First-principles data

At the DFT-PBE level, Lu2MnGa6 (Fm-3m) shows a magnetic moment per atom of 0.24 μ_B/atom. At the DFT-PBE level, RbCs6SbTe (P-6) shows a magnetic moment per atom of 0.00 μ_B/atom. According to r²SCAN+U, FeMnGeO4 (Cmc2_1) has a crystallographic density Dx of 5.16 g/cm^3 and an energy relative to competing phases of 23 meV per atom. At the G₀W₀@r²SCAN level, LiF·2H2O (I-42d) shows a theoretical Eg,dir − Eg (G0W0, no excitonic effects) of 0.26 eV. At the HSE06+D3 level, Bi2TeSI2 (Pmn21) shows a ΔEf of -0.40 eV/atom. According to r²SCAN+rVV10, InMn2CuTe4 (I-42m) has a crystallographic density Dx of 5.48 g/cm^3, an energy relative to competing phases of 14 meV per atom and a cohesive energy per atom of 3.39 eV/atom. According to DFT-r2SCAN, NbI4 (niobium(IV) iodide) (Cc) has a volume per atom of 38.0 Å^3/atom. According to DFT-PBE, MgVO3 (P-1) has a volume per atom of 10.2 Å^3/atom. As measured, MgVO3 (Cmmm) has a volume of 13.88 Å³/atom (diffraction). At the r²SCAN with spin-orbit coupling level, Cs3AgSn4 (Pmmn) shows a VBM spin splitting (r2SCAN) of 0.000 meV, a valence-band-edge Rashba constant calculated with r²SCAN of 0.00 eV Å, a r2SCAN spin splitting at the conduction band minimum of 0.000 meV, a r2SCAN Rashba coefficient αR at the CBM of 0.00 eV Å and a valence-band-edge valley splitting calculated with r²SCAN of 0.000 meV. According to DFT-r2SCAN, ReCu3Ba4O12 (R-3m) has a ΔEf of -1.92 eV/atom. At the DFT-r2SCAN level, LiCr2H6 (P42/mnm) shows a crystallographic density Dx of 2.63 g/cm^3 and a cohesive energy per atom of 2.60 eV/atom. At the DFT-PBE level, BiGa4Sb3 (I-42m) shows a magnetic moment per atom of 0.00 μ_B/atom. At the r²SCAN+U level, MnTiCl5 (C2/m) shows a volume per atom of 25.3 Å^3/atom. At the DFT-r2SCAN level, TlLuC2O6 (C2/c) shows a high-frequency dielectric constant ε∞ (r2SCAN) of 3.21. According to DFT-PBE, RbDyZnTe3 (Cmcm) has a crystallographic density Dx of 5.38 g/cm^3 and an energy relative to competing phases of -6 meV per atom. At the r²SCAN+rVV10 level, ClO2OsF6 (Pmmn) shows a ΔEf of -1.35 eV/atom. According to DFT-r2SCAN, Sn2MgCe2 (P4/mbm) has a crystallographic density Dx of 6.20 g/cm^3 and a cohesive energy per atom of 3.90 eV/atom. According to HSE06+D3, NaBiO2 (Pm) has a ΔEf of -1.33 eV/atom. According to PBE+D3, C6H3N2Br5 (P1) has a crystallographic density Dx of 2.79 g/cm^3. At the DFT-PBE level, PaGdO4 (R-3m) shows a maximum atomic magnetic moment μ_max of 6.83 μB, a saturation magnetisation μ_0M_s of 0.00 T and a min(E_non-FM) − EFM of -2 meV per magnetic atom. According to DFT-PBE, Li2AgAs (F-43m) has a crystallographic density Dx of 5.14 g/cm^3, an energy relative to competing phases of 21 meV per atom, a cohesive energy per atom of 2.65 eV/atom and an electronic DOS g(EF) of 0.004 per eV per atom. According to DFT-r2SCAN, Mg2FeOsO6 (R3) has a crystallographic density Dx of 6.21 g/cm^3 and a cohesive energy per atom of 5.32 eV/atom. At the DFT-PBEsol level, Li2MgSiO4 (lithium magnesium orthosilicate) (Pc) shows a volume per atom of 10.3 Å^3/atom. Experiment gives Li2MgSiO4 (P21/c) a volume of 10.51 Å³/atom (diffraction). According to r²SCAN+rVV10, TaO2F (tantalum dioxide fluoride) (P3_121) has a crystallographic density Dx of 6.50 g/cm^3, an energy relative to competing phases of -16 meV per atom and a cohesive energy per atom of 7.02 eV/atom. At the r²SCAN+rVV10 level, GaBeAsTe (P3m1) shows a volume per atom of 22.5 Å^3/atom. According to r²SCAN+rVV10, NH4CdCl3-type rubidium tin triiodide has a volume per atom of 43.0 Å^3/atom. Measurements on RbSnI3 (Pnma) find a volume of 41.84 Å³/atom (diffraction). According to DFT-r2SCAN, RuAlBa2O6 (R-3m) has a ΔEf of -2.52 eV/atom. At the DFT-r2SCAN level, Au2MnGd (Fm-3m) shows a ΔEf of -0.58 eV/atom. According to DFT-r2SCAN, V3O6H (Pmn2_1) has a maximum atomic magnetic moment μ_max of 1.21 μB, a saturation magnetisation μ_0M_s of 0.51 T, a Fermi-level spin polarization magnitude of 100 % and a min(E_non-FM) − EFM of 82 meV per magnetic atom. At the DFT-r2SCAN level, brannerite-type manganese(II) metavanadate shows a crystallographic density Dx of 4.18 g/cm^3, an energy relative to competing phases of -15 meV per atom and a cohesive energy per atom of 5.75 eV/atom. According to DFT-r2SCAN, CrCuCl4 (P1) has a maximum atomic magnetic moment μ_max of 2.68 μB, a saturation magnetisation μ_0M_s of 0.24 T and a min(E_non-FM) − EFM of 3.2 meV per magnetic atom. According to r²SCAN+rVV10, RuBrCl7 (P-1) has a ΔEf of -0.49 eV/atom.